Simulation summary

tetragonal BaCu2O2 [I4_1/amd, No. 141], +1% axial strain in the [100] direction by r²SCAN => length of lattice vector c 10.02 Å, density 5.941 g/cc, mean nearest-neighbor separation 1.989 Å, shortest Ba–neighbor distance in the first coordination shell 2.612 Å, longest Ba–X distance (X = first-shell neighbor) 2.894 Å, strain averaged over the two transverse directions -0.247 % [measured: unstrained BaCu2O2 (I41/amd): a = 5.722, c = 10.064 Å (diffraction)]
tetragonal O [P4_2/mnm, No. 136], at 3 gigapascals by HSE06+D3 => length of lattice vector c 3.258 Å, density 1.865 g/cc [measured: O2 (solid, Pm-3n) at ambient pressure: density 1370 kg/m³ (54.36 K, at the triple point)]
Ga3AlPAs3 [P3m1], -1% biaxial strain in the (10-10) plane by r²SCAN => length of lattice vector c 12.92 Å, density 4.680 g/cc, mean nearest-neighbor separation 2.403 Å, shortest P–neighbor distance in the first coordination shell 2.356 Å, longest P–X distance (X = first-shell neighbor) 2.405 Å, strain along the (10-10) plane normal 0.566 %
tetragonal BaSr2Ti3O9 [P4/mmm, No. 123], biaxial ε∥ = +2%, (100) plane by GGA-PBEsol => length of lattice vector c 12.00 Å, density 5.358 g/cc, mean nearest-neighbor separation 2.126 Å, shortest Ba–neighbor distance in the first coordination shell 2.785 Å, longest Ba–X distance (X = first-shell neighbor) 2.873 Å, strain along the (100) plane normal -1.187 %
tetragonal Ti4O5 [I4/m, No. 87], biaxial ε∥ = -1%, (100) plane by r²SCAN => length of lattice vector c 4.102 Å, density 5.011 g/cc, mean nearest-neighbor separation 2.032 Å, shortest O–neighbor distance in the first coordination shell 1.994 Å, longest O–X distance (X = first-shell neighbor) 2.142 Å, strain along the (100) plane normal 1.830 % [measured: unstrained Ti4O5 (tetragonal, I4/m): a = 6.632, c = 4.156 Å (phase stable below 720 C, X-ray diffraction)]
tetragonal MgLi2SnS4 [P-42m, No. 111] by HSE (remark: doubtful: two programs disagree under PBEsol) => length of lattice vector c 5.720 Å
tetradymite-type Bi2Te2Se, +1.5% axial strain in the [11-20] direction by HSE06+D3 => length of lattice vector c 30.43 Å, density 7.641 g/cc, mean nearest-neighbor separation 3.039 Å, shortest Se–neighbor distance in the first coordination shell 3.086 Å, longest Se–X distance (X = first-shell neighbor) 3.096 Å, strain averaged over the two transverse directions -0.572 % [measured: unstrained Bi2Te2Se (kawazulite, R-3m): density 8.08 g/cm³ (calculated from X-ray cell); unstrained Bi2Te2Se (rhombohedral tetradymite-type, R-3m): c = 29.94 Å (hexagonal setting, powder XRD)]
hexagonal CaAuSb [P6_3mc, No. 186], biaxial ε∥ = +2.4%, (10-10) plane by r²SCAN => length of lattice vector c 8.293 Å, density 7.615 g/cc, mean nearest-neighbor separation 2.877 Å, shortest Au–neighbor distance in the first coordination shell 2.711 Å, longest Au–X distance (X = first-shell neighbor) 3.448 Å, strain along the (10-10) plane normal -1.554 %
C4Cl3CoO4Si [R3], +0.75% uniaxial strain along [11-20] by HSE06+D3 => length of lattice vector c 8.971 Å, density 1.949 g/cc, mean nearest-neighbor separation 1.469 Å, shortest O–neighbor distance in the first coordination shell 1.135 Å, longest O–X distance (X = first-shell neighbor) 1.142 Å, strain averaged over the two transverse directions -0.298 %
rhombohedral Nb4GaC2 [R-3m, No. 166], +1% axial strain in the [11-20] direction by r²SCAN => length of lattice vector c 35.25 Å, density 7.654 g/cc, mean nearest-neighbor separation 2.275 Å, shortest Ga–neighbor distance in the first coordination shell 2.839 Å, longest Ga–X distance (X = first-shell neighbor) 3.170 Å, strain averaged over the two transverse directions -0.280 %
tetragonal ScRhIn5 [P4/mmm, No. 123], -0.5% axial strain in the [100] direction by r²SCAN => length of lattice vector c 7.318 Å, density 7.858 g/cc, mean nearest-neighbor separation 2.847 Å, shortest In–neighbor distance in the first coordination shell 2.727 Å, longest In–X distance (X = first-shell neighbor) 3.229 Å, strain averaged over the two transverse directions 0.129 %
CaAu4In2 [I4/mmm], -1% biaxial strain in the (100) plane by r²SCAN => length of lattice vector c 5.707 Å, density 12.20 g/cc, mean nearest-neighbor separation 2.843 Å, shortest Au–neighbor distance in the first coordination shell 2.796 Å, longest Au–X distance (X = first-shell neighbor) 3.041 Å, strain along the (100) plane normal 1.048 %
tetragonal CrRhPtPd [P4mm, No. 99], biaxial ε∥ = -1.5%, (100) plane by r²SCAN => length of lattice vector c 7.619 Å, density 13.57 g/cc, mean nearest-neighbor separation 2.627 Å, shortest Pd–neighbor distance in the first coordination shell 2.673 Å, longest Pd–X distance (X = first-shell neighbor) 2.811 Å, strain along the (100) plane normal 1.009 %
tetragonal IrWO4 [I4_1md, No. 109], +1.6% axial strain in the [100] direction by r²SCAN => length of lattice vector c 6.247 Å, density 10.79 g/cc, mean nearest-neighbor separation 1.969 Å, shortest Ir–neighbor distance in the first coordination shell 2.020 Å, longest Ir–X distance (X = first-shell neighbor) 2.084 Å, strain averaged over the two transverse directions -0.328 %
tetragonal Nb4W5Mo [P4/mmm, No. 123], -0.8% axial strain in the [100] direction by r²SCAN => length of lattice vector c 16.14 Å, density 13.90 g/cc, mean nearest-neighbor separation 2.773 Å, shortest W–neighbor distance in the first coordination shell 2.748 Å, longest W–X distance (X = first-shell neighbor) 3.255 Å, strain averaged over the two transverse directions 0.224 %
tetragonal TiAu4 [I4/m, No. 87], +3% axial strain in the [110] direction by r²SCAN => length of lattice vector c 3.880 Å, density 16.28 g/cc, mean nearest-neighbor separation 2.797 Å, shortest Au–neighbor distance in the first coordination shell 2.789 Å, longest Au–X distance (X = first-shell neighbor) 3.149 Å, strain averaged over the two transverse directions -1.187 % [measured: unstrained TiAu4 (NiMo4 type, I4/m): c = 4.002 Å]
Na2OsCl6 [R-3] by r2SCAN+rVV10 (remark: doubtful) => length of lattice vector c 16.42 Å
6H-ZnS [P63mc], +1% biaxial strain in the (10-10) plane by HSE => length of lattice vector c 18.98 Å, density 4.011 g/cc, mean nearest-neighbor separation 2.351 Å, shortest S–neighbor distance in the first coordination shell 2.351 Å, longest S–X distance (X = first-shell neighbor) 2.366 Å, strain along the (10-10) plane normal -0.757 % [measured: unstrained ZnS (6H, P63mc): a = 3.82, c = 18.71 Å, density 4.099 g/cm³]
tetragonal NiPd5Si3 [I-4m2, No. 119], -1.5% axial strain in the [100] direction by r²SCAN => length of lattice vector c 17.00 Å, density 8.417 g/cc, mean nearest-neighbor separation 2.413 Å, shortest Si–neighbor distance in the first coordination shell 2.378 Å, longest Si–X distance (X = first-shell neighbor) 2.493 Å, strain averaged over the two transverse directions 0.737 %
MnPt9Au2 [P4/mmm], +0.75% biaxial strain in the (100) plane by GGA-PBEsol => length of lattice vector c 11.93 Å, density 20.05 g/cc, mean nearest-neighbor separation 2.740 Å, shortest Mn–neighbor distance in the first coordination shell 2.710 Å, longest Mn–X distance (X = first-shell neighbor) 2.767 Å, strain along the (100) plane normal -1.033 %
Ru2Ir9Co [P4/mmm], -1% biaxial strain in the (100) plane by GGA-PBEsol => length of lattice vector c 11.26 Å, density 20.43 g/cc, mean nearest-neighbor separation 2.647 Å, shortest Co–neighbor distance in the first coordination shell 2.634 Å, longest Co–X distance (X = first-shell neighbor) 2.681 Å, strain along the (100) plane normal 0.797 %
tetragonal Sr5Ag [P4/mmm, No. 123], biaxial ε∥ = +1%, (100) plane by r²SCAN => length of lattice vector c 16.86 Å, density 3.195 g/cc, mean nearest-neighbor separation 3.761 Å, shortest Sr–neighbor distance in the first coordination shell 3.446 Å, longest Sr–X distance (X = first-shell neighbor) 4.395 Å, strain along the (100) plane normal -0.334 %
tetragonal Hf2Ir2CoNiAl2 [P-4m2, No. 115], -2% axial strain in the [100] direction by r²SCAN => length of lattice vector c 6.282 Å, density 12.90 g/cc, mean nearest-neighbor separation 2.649 Å, shortest Ni–neighbor distance in the first coordination shell 2.647 Å, longest Ni–X distance (X = first-shell neighbor) 2.714 Å, strain averaged over the two transverse directions 0.685 %
hcp Al [P63/mmc], +0.8% uniaxial strain along [0001] by r²SCAN => length of lattice vector c 4.668 Å, density 2.790 g/cc [measured: unstrained Al (fcc, Fm-3m): density 2.7 g/cm³]